When ZrGa2-type TiAl₂ (010) (12.1 Å slab) is calculated with DFT-PBE, the average DOS within approximately ±0.2 eV of the Fermi level is 0.465 states/eV per atom. We ran RPBE on L12 LaPb₃ in #221 and found that its average DOS within approximately ±0.2 eV of the Fermi level is 0.699 states/eV per atom. We ran DFT-PBE on Ta₂Si in #140 and found that its average DOS within approximately ±0.2 eV of the Fermi level is 0.555 states/eV per atom. We ran DFT (LDA) on an atomically thin sheet of SnMoS₂Se₂ in #8 (1-layer) (remark: doubtful: the k-mesh, or the interpolation on it, may be too coarse) and found that its average DOS within approximately ±0.2 eV of the Fermi level is 0.325 states/eV per atom. When TiCrP in #189 is calculated with DFT-r2SCAN, the average DOS within approximately ±0.2 eV of the Fermi level is 0.505 states/eV per atom. We ran DFT-PBEsol on IrCuAl₄ in #97 (remark: doubtful) and found that its average DOS within approximately ±0.2 eV of the Fermi level is 0.358 states/eV per atom. When Zr2Ta3 in R-3m is calculated with DFT-PBEsol, the average DOS within approximately ±0.2 eV of the Fermi level is 1.639 states/eV per atom. We ran DFT-PBEsol on RuO₂ (110) in #141 (6.7 Å slab) and found that its average DOS within approximately ±0.2 eV of the Fermi level is 0.899 states/eV per atom. When Ta₂NbC₃ in #164 is calculated with DFT (LDA), the average DOS within approximately ±0.2 eV of the Fermi level is 0.315 states/eV per atom. We ran DFT-PBEsol on the (100) surface of Ru2NiAl3 in Cmmm (6.2 Å film) and found that its average DOS within approximately ±0.2 eV of the Fermi level is 0.762 states/eV per atom. When rock-salt TaC (110) in #225 (11.1 Å slab) is calculated with DFT (LDA), the average DOS within approximately ±0.2 eV of the Fermi level is 0.380 states/eV per atom. When SnHgSeTe in #160 is calculated with PBE+D3(BJ) (remark: doubtful), the average DOS within approximately ±0.2 eV of the Fermi level is 0.176 states/eV per atom. When AuCuSn₂ (010) in #44 (10.5 Å slab) is calculated with DFT-PBEsol, the average DOS within approximately ±0.2 eV of the Fermi level is 0.522 states/eV per atom. When PtCuAl₄ (112̄0) in #166 (8.2 Å slab) is calculated with DFT-PBEsol, the average DOS within approximately ±0.2 eV of the Fermi level is 0.417 states/eV per atom. When PdNiSi₂ in #26 is calculated with DFT-PBE, the average DOS within approximately ±0.2 eV of the Fermi level is 0.246 states/eV per atom. We ran DFT-PBEsol on a (101̄0)-oriented film of NiTe (~14 Å thick, outermost Te replaced by S) and found that its average DOS within approximately ±0.2 eV of the Fermi level is 0.663 states/eV per atom. We ran DFT-r2SCAN on C14 Laves phase HfCr₂ (101̄0) (4.3 Å slab) and found that its average DOS within approximately ±0.2 eV of the Fermi level is 1.255 states/eV per atom. When FeCo₃ (001) in #15 (4.0 Å slab) is calculated with DFT (LDA), the average DOS within approximately ±0.2 eV of the Fermi level is 1.085 states/eV per atom, the spin polarization around the Fermi energy is -53.06 % and the maximum spin magnetic moment on a single atom is 2.538 μB. We ran DFT-PBEsol on AgCuAl₂ (110) in #99 (4.0 Å slab) and found that its average DOS within approximately ±0.2 eV of the Fermi level is 0.371 states/eV per atom. When FeB in #62 is calculated with LDA (VWN), the average DOS within approximately ±0.2 eV of the Fermi level is 0.822 states/eV per atom, the spin polarization around the Fermi energy is -77.56 % and the maximum spin magnetic moment on a single atom is 1.130 μB. In experiments on FeB (Pnma), the ordered moment is 1.1 μB (for Fe, 4 K, magnetisation). We ran vdW-DF-C09 on the (010) surface of TaW3 in Cmmm (6.8 Å film) and found that its average DOS within approximately ±0.2 eV of the Fermi level is 0.846 states/eV per atom. When AuCu in #59 is calculated with DFT-PBE, the average DOS within approximately ±0.2 eV of the Fermi level is 0.272 states/eV per atom and the average Fermi velocity is 10.46 10⁵ m/s. We ran DFT-PBE on PtNiGeSi (100) in #31 (3.5 Å slab) and found that its average DOS within approximately ±0.2 eV of the Fermi level is 0.654 states/eV per atom. We ran DFT-PBE on anti-CdI2-type Ta₂C and found that its average DOS within approximately ±0.2 eV of the Fermi level is 0.237 states/eV per atom and its average Fermi velocity is 4.449 10⁵ m/s.